* forsterite (Mg2SiO4) (space group Pnma): rVV10 elastic constant C33 308 GPa, elastic constant C44 75.1 GPa, elastic constant C66 61.8 GPa
* rock-salt EuSe: GGA-PBEsol elastic constant C33 139 GPa, elastic constant C44 23.6 GPa, elastic constant C66 23.6 GPa [experiment: C44 22.8 GPa (NaCl type, single crystal)]
* monoclinic CaSi2O5: PBE+D3 elastic constant C33 355 GPa, elastic constant C44 25.6 GPa, elastic constant C66 89.9 GPa
* K2Cd(CN)4 (space group Fd-3m): rev-vdW-DF2 elastic constant C33 21.4 GPa, elastic constant C44 2.1 GPa, elastic constant C66 2.1 GPa
* rock-salt RbCl: r2SCANh elastic constant C33 40.2 GPa, elastic constant C44 4.9 GPa, elastic constant C66 4.9 GPa [experiment: C44 4.71 GPa (single crystal, 259 K)]
* MAX-phase Ti2GeC: RPBE elastic constant C33 273 GPa, elastic constant C44 109 GPa, elastic constant C66 100 GPa
* BaB6 (space group Pm-3m, cubic): LDA elastic constant C33 416 GPa, elastic constant C44 114 GPa, elastic constant C66 114 GPa
* antiferroelectric orthorhombic PbHfO3: revPBE elastic constant C33 220 GPa, elastic constant C44 68.6 GPa, elastic constant C66 69.9 GPa
* IrAs3 (space group Im-3): r2SCAN0 elastic constant C33 319 GPa, elastic constant C44 105 GPa, elastic constant C66 105 GPa
* ZnWO4 (space group P2/c, monoclinic): LAK elastic constant C33 300 GPa, elastic constant C44 65.2 GPa, elastic constant C66 22.3 GPa
* eulytite-type Bi4Ge3O12: optB88-vdW elastic constant C33 119 GPa, elastic constant C44 40.3 GPa, elastic constant C66 40.3 GPa [experiment: C44 43.6 GPa (single crystal, 298 K)]
* Si2ON2 (space group Cmc21, orthorhombic): BEEF-vdW elastic constant C33 323 GPa, elastic constant C44 137 GPa, elastic constant C66 74.2 GPa
* cubic KMnF3: r2SCAN+D3 elastic constant C33 130 GPa, elastic constant C44 25.2 GPa, elastic constant C66 25.2 GPa [experiment: C44 25.6 GPa (perovskite, single crystal, 298 K, Brillouin light scattering)]
* cubic Cs2AgBiBr6: SCAN elastic constant C33 43.7 GPa, elastic constant C44 8.2 GPa, elastic constant C66 8.2 GPa [experiment: C44 8.56 GPa (single crystal, inelastic X-ray scattering)]
* B1 LiCl: r2SCAN+D4 elastic constant C33 63.8 GPa, elastic constant C44 28.0 GPa, elastic constant C66 28.0 GPa [experiment: C44 24.6 GPa (single crystal, 300 K)]
* A15-type V3Ge: AM05 elastic constant C33 254 GPa, elastic constant C44 60.4 GPa, elastic constant C66 60.4 GPa [experiment: C44 69.8 GPa (at room temperature, by ultrasonic pulses, on a single crystal)]